Calculated properties

Compound	Symmetry	Functional	Result	measured
PbBeSiO4	Cc	DFT (r2SCAN)	formation energy -2.5 eV per atom	-
Cd$_4$AsSe$_2$Cl	Pm	hybrid DFT (HSE06)	calculated band gap 0.7 eV	-
Sr$_4$Ge$_4$SeS$_7$	P2$_1$	hybrid DFT (HSE06)	calculated band gap 2.3 eV	-
WBe$_2$	Fd$\bar{3}$m	DFT (PBEsol)	phonon-limited resistivity at 300 K 12 μΩ cm	-
3R-ZrCl$_2$	-	vdW-DF3-opt2	volume 21 Å³ per atom	volume = 21.33 Å³/atom (diffraction)
Hf$_2$ZrSe$_6$	P$\bar{3}$1m	DFT (r2SCAN)	static dielectric constant 34	-
SrFeAsH	P4/nmm	DFT (r2SCAN)	holes' distance to the next band at their edge 0.82 eV; electrons' least distance to the next band, among the states near their edge 0.20 eV; holes' least distance to the next band, among the states near their edge 0.66 eV	-
ordered Ge$_{0.5}$Si$_{0.5}$O$_2$	P$\bar{4}$2$_1$m	a calculation of effective masses (r2SCAN on HSE06's structure, without spin-orbit coupling)	mean hole mass 1.37 mₑ; density-of-states mass of the electrons 0.39 mₑ; electron mass in the lightest direction 0.33 mₑ; electron mass in the heaviest direction 0.43 mₑ; electrons' distance to the next band at their edge 2.00 eV; density-of-states mass of the holes 1.37 mₑ	-